Calculated properties

CdI2-type magnesium iodide (P-3m1, no. 164), ε_biax = -0.8% in the (0001) plane | r2SCAN+rVV10 | mean atomic volume 33.9 A^3/atom [observed: unstrained MgI2 (P-3m1): volume 34.18 Å³/atom (150 K, diffraction)]
VW3S8 (Imm2, no. 44), +1% [100] uniaxial strain, lateral dimensions fixed | GFN1-xTB (tight binding) | calculated bandgap 0.00 eV
AgNO2 (Imm2), +2.4% uniaxial strain along [100], other dimensions held | PET-MAD-S 1.6+D3(BJ) (machine-learned potential) (remark: without LO-TO splitting) | highest optical phonon frequency at Γ 1291 cm-1
ordered WS1.2Se0.8 (Cm, no. 8), ε_biax = -1.6% in the (001) plane | r2SCAN+D3(BJ) | hole effective mass (harmonic mean over directions) 0.714 m₀ | E_strained − E_unstrained 4.462 meV per atom | average in-plane stress (tensile positive) -2.414 GPa
GeSi15 (Amm2), +0.5% biaxial strain in the (010) plane | Tersoff (force field) | mean atomic volume 20.3 A^3/atom
Ni2AuCoGe4 (Pm, no. 6) | DFT-PBEsol | calculated bandgap 0.00 eV
Sc2Se2Te, sheet, +2.4% biaxial strain in its plane | DFT-PBEsol (remark: without LO-TO splitting) | highest optical phonon frequency at Γ 260 cm-1
GaAl2B2As5 (Imm2) | MACE-MPA-0+D3(BJ) (machine-learned potential) | formation enthalpy -0.10 eV/atom
Os3LuB2 (P6/mmm, no. 191) | DFT-r2SCAN | calculated bandgap 0.00 eV [observed: band gap 0 eV (a metal, no gap)]
W2HfCN2 (P3m1, no. 156), under 3 GPa pressure | DFT-PBEsol | mean atomic volume 10.5 A^3/atom
Al4Ba (I4/mmm, no. 139), under 2 GPa pressure | revPBE | electronic density of states near the Fermi level (within about 0.2 eV) 0.264 states/eV per atom
trigonal Se (P3221), +2% uniaxial strain along [0001] | PBE+D3(BJ) | mean atomic volume 24.1 A^3/atom [observed: unstrained Se (P3121): volume 27.26 Å³/atom (diffraction)]
Ga2TeSe (P63mc), -1.5% biaxial strain in the (0001) plane | PET-MAD-S 1.6+D3(BJ) (machine-learned potential) | min. optical phonon freq. at Γ (imag. as negative) 17.75 cm-1
ReWS4 (P-6m2, no. 187) | rev-vdW-DF2 | mass per unit volume 7.737 g/cm3 | ⟨dNN⟩ 2.411 Å | unit cell dimension a 3.181 Å | lattice parameter c 12.21 Å | ⟨dNN⟩ (W site, 6-fold coordination) 2.420 Å
MoSSe (P-6m2), +6.75% shear strain between [11-20] and [1-100] | GFN1-xTB (tight binding) | min. optical phonon freq. at Γ (imag. as negative) 17.34 cm-1
ordered W0.75Mo0.25O3 (I4mm, no. 107), +1.6% [001] uniaxial strain, lateral dimensions fixed | HSE06@PBE | calculated bandgap 1.98 eV
dhcp cobalt | vdW-DF-cx (remark: without LO-TO splitting) | highest optical phonon frequency at Γ 241 cm-1
PtSnS4, isolated sheet | HSEsol | calculated bandgap 2.14 eV
ordered Al0.75In0.25N (Pm-3m, no. 221) | PBEsol+D3(BJ) (remark: doubtful) | hole effective mass (harmonic mean over directions) 0.392 m₀
rock-salt thallium(I) bromide, in the unit cell of TlCl | DFT-HSE06 | calculated bandgap 2.40 eV [observed: unstrained TlBr (cubic, Pm-3m): band gap 2.68 eV (298 K)]
ordered Hf0.5Zr0.5O2 (P-4m2, no. 115), uniaxial [001] strain of +0.8% | DFT-PBEsol | calculated lowest direct bandgap 4.337 eV
Ni3IrGe2Si2 (Pm, no. 6) | PW91 | electronic density of states near the Fermi level (within about 0.2 eV) 0.287 states/eV per atom
Nb3AsP2 (C2, no. 5) | PET-OMAD-S (machine-learned potential) | G_Hill 87.02 GPa | polycrystalline Young's modulus (Hill) 223.0 GPa | Poisson's ratio from the Hill-averaged bulk and shear moduli 0.281 | longitudinal acoustic velocity (polycrystalline average) 6.328 km s⁻¹ | vt (polycrystal) 3.492 km s⁻¹ | elastic Debye temperature θD 458.6 K
ordered Ge0.375Si0.625 (Amm2, no. 38), -2.4% [010] uniaxial strain, lateral dimensions fixed | DFT-PBEsol | E_strained − E_unstrained 6.725 meV per atom | uniaxial normal stress (compression negative) -4.308 GPa